DFT results

formula	symmetry	system	functional	remark	result	expt.
NdZnGa	P63mc	-	DFT (r2SCAN)	4f moments left out	net magnetic moment μ 0.0 μB per atom	-
actinium telluride (AcTe)	Pm-3m	(110) surface	DFT-PBE	-	work function Φ 2.4 eV	-
20 µm, 2×10¹⁵ cm⁻³ doped 2H-BP drift layer	-	-	VASP (mBJ)	-	breakdown voltage (BV) 1130 V; peak electric field at breakdown 0.965 MV/cm; field at which the electron ionization coefficient α equals 10⁴ cm⁻¹ 1.18 MV/cm	-
CaSm2CF4	R-3m	-	DFT (r2SCAN)	4f levels left out	calculated minimum direct band gap 1.43 eV	-
Al<sub>4</sub>AsSb<sub>3</sub> (1.4 µm, 1e15 cm⁻³ doping)	-	-	PBE phonon scattering with HSE06-matched bands in an energy-diffusion equation	-	electron drift velocity at the breakdown field 0.525 10⁷ cm/s	-
Rh grown at 0.05 ML/s on Rh(100) held at 520 K	-	-	PBE hop and exchange barriers with kinetic Monte Carlo	-	atoms exchanged into the seed 0.0 %	-
KSc2F7	Cmmm	-	DFT-PBEsol	-	volume 14 Å³/atom	-
ThCo2Si2	I4/mmm	(001) surface	DFT (r2SCAN)	on the Th side of (001), nearest to Si and Th	r²SCAN co-adsorption energy of adjacent CH<sub>4</sub> fragments 0.16 eV	-
silver lead selenide (AgPb<sub>2</sub>Se<sub>6</sub>)	I4/mcm	-	r2SCAN+rVV10	-	heat of formation -0.3 eV atom⁻¹	-
ThB2C	R-3m	-	r2SCAN+rVV10	-	volume 12 Å³/atom	-
AuPS<sub>4</sub>	I-4	-	hybrid DFT (HSE06)	-	calculated minimum direct band gap 1.60 eV	-
ScZrCN	P4/nmm	(001) surface	DFT (r2SCAN)	-	dissociative adsorption barrier of gas-phase H<sub>2</sub> (r2SCAN) 0.41 eV; r²SCAN barrier height ΔE‡ for dissociating adsorbed H<sub>2</sub> 0.50 eV; E<sub>TS</sub> for H<sub>2</sub> dissociation in r2SCAN 0.41 eV; adsorption energy of the undissociated H<sub>2</sub> molecule with the r²SCAN meta-GGA -0.08 eV; r²SCAN co-adsorption energy of adjacent H<sub>2</sub> fragments 0.25 eV	-
barium copper antimonide (BaCuSb)	P6<sub>3</sub>/mmc	(10-10) surface	DFT (r2SCAN)	-	surface energy σ 0.6 J m-2	-
Pr<sub>3</sub>Lu<sub>2</sub>Pt<sub>3</sub> intermetallic	P6<sub>3</sub>/mcm	-	DFT (r2SCAN)	-	volume 25 Å³/atom	-
strontium palladium arsenide (Sr<sub>2</sub>PdAs<sub>2</sub>)	Immm	(110) surface	DFT (r2SCAN)	-	ionization potential (IP) 2.6 eV	-
PbGeS<sub>2</sub>	P-1	-	r2SCAN+rVV10	-	density ρ 6.00 g/cm^3; cohesive energy per atom 3.79 eV atom⁻¹	-
thallium zinc oxide (Tl<sub>2</sub>Zn<sub>2</sub>O<sub>3</sub>)	R32	-	r2SCAN+rVV10	-	density ρ 7.48 g/cm^3; energy above the lowest-energy combination of other phases 129 meV per atom; cohesive energy per atom 3.49 eV atom⁻¹	-
wurtzite magnesium sulphide	P6<sub>3</sub>mc	-	DFT (r2SCAN)	-	net magnetic moment μ 0.0 μB per atom	-
KBCl4	P21	-	evGW0 from r2SCAN	-	minimum direct band gap (evGW0) 9.56 eV	-
Ti<sub>2</sub>VSi<sub>5</sub>Sb	Pmmn	-	DFT (r2SCAN)	-	calculated band gap 0.0 eV	-
thallium gallium fluoride (TlGaF<sub>6</sub>)	R-3	(11-26) surface	band alignment in G0W0 (on r2SCAN's bands)	-	ionization energy (G0W0) 12.08 eV; E<sub>vac</sub> − E<sub>CBM</sub> (G0W0, most stable face) 5.56 eV	-
S center in Al<sub>47</sub>In<sub>1</sub>N<sub>48</sub>	-	-	HSE (32% exact exchange)	-	formation energy ΔE<sub>f</sub> from strain-free parent binaries 13 meV per cation	-
F-Si(O)(O)-S-Si(O)-CH<sub>3</sub> surface dimer strained by +1%	-	-	DFT-PBE	-	strain and crowding energy E<sub>strain</sub>+crowding 1.85 eV per dimer; ionization energy 5.15 eV	-
K2Zn2Be2Si3O11	Imma	-	DFT (r2SCAN)	-	density ρ 3.32 g/cm^3; energy above the lowest-energy combination of other phases -3 meV per atom; cohesive energy per atom 5.52 eV atom⁻¹	-
vacancy-ordered double perovskite cesium titanium(IV) iodide	-	-	r2SCAN+rVV10	-	heat of formation -1.3 eV atom⁻¹	-
Tl<sub>2</sub>C<sub>2</sub>O<sub>5</sub>	C2/c	H interstitial (H<sub>i</sub>)	the study of a defect (r2SCAN+rVV10, against HSE06's band edges)	-	E<sub>f</sub>(defect) at E<sub>F</sub> = (E<sub>V</sub> + E<sub>C</sub>)/2 for the most favorable chemical potentials 0.89 eV	-
nickel palladium oxide (NiPdO<sub>4</sub>)	P2/m	-	r2SCAN+rVV10	-	density ρ 5.98 g/cm^3; cohesive energy per atom 4.13 eV atom⁻¹	-
TlBiCl6	C2/m	(100) surface	HSE06, as a correction to r2SCAN+rVV10	-	HSE06-calculated ionization energy (IE) 8.19 eV; electron affinity (EA) from the HSE06 hybrid functional 5.76 eV	-
Li2O	Fm-3m	gap: G0W0, wavelength: 589, thickness: 500	r2SCAN with independent particles and G0W0's gap	-	high-frequency dielectric constant ε<sub>∞</sub> in the independent-particle approximation 2.43	electronic permittivity 2.68 (infrared reflectivity)
Ni3Cu2Be5Ga2	I4mm	-	DFT (r2SCAN)	-	net magnetic moment μ 0.0 μB per atom	-
doped diamond (C) sample (dopant Be, dopant density 10^19.05/cm³, growth temp. 1700 °C)	-	-	VASP (PBEsol)	-	log10 of the hole concentration in cm⁻³ 12.75; log10 of the solid solubility limit in atoms/cm³ 12.49; thermodynamic supersaturation 3.15 eV	-
Rh-covered Ir(111) under a strain of +1.5% at 120 °C	-	-	VASP (RPBE)	-	d-band center -1.73 eV; lowest ΔE for place exchange with the second layer 0.00 eV; adsorption energy (ΔE<sub>ads</sub>) for CO -1.59 eV; ν(C–O) of atop CO 2032 1/cm	-